Comparing methods with experiment: band gap

AlVTe2O8 (P21/c)
- calculated, PBEsol: 2.56 eV
- calculated, r2SCAN: 3.04 eV
- calculated, PBE0: 5.05 eV
- lab: 2.9 eV (UV-vis diffuse reflectance)

Mo8Ga41 (R-3)
- calculated, revTPSS: 0.00 eV
- calculated, r2SCAN: 0.00 eV
- lab: 0 eV (a metal, no gap)

filled skutterudite CeOs4P12
- calculated, r2SCAN: 0.20 eV
- calculated, LDA: 0.21 eV
- calculated, PBE0: 0.60 eV
- lab: 0.3 eV (optical gap, filled skutterudite, optical)

LaFe4P12 (Im-3)
- calculated, PBE: 0.00 eV
- calculated, PBEsol: 0.00 eV
- calculated, LDA: 0.00 eV
- lab: 0 eV (a metal, no gap)

LuSi (Cmcm)
- calculated, PBE: 0.00 eV
- calculated, PBEsol: 0.00 eV
- calculated, r2SCAN: 0.00 eV
- lab: 0 eV (metallic, no gap)

HfS2 (P-3m1)
- calculated, PBE: 1.25 eV
- calculated, HSE06: 2.07 eV
- calculated, r2SCAN: 1.55 eV
- lab: 1.9 eV

fcc Fe (Fm-3m)
- calculated, SCAN: 0.00 eV
- calculated, HSE06: 0.00 eV
- calculated, r2SCAN: 0.00 eV
- lab: 0 eV (gamma, metallic, no gap)

Na2W4O13 (P-1)
- calculated, HSE06: 3.23 eV
- calculated, G0W0 with spin-orbit coupling: 4.28 eV
- calculated, r2SCAN: 2.32 eV
- lab: 3.1 eV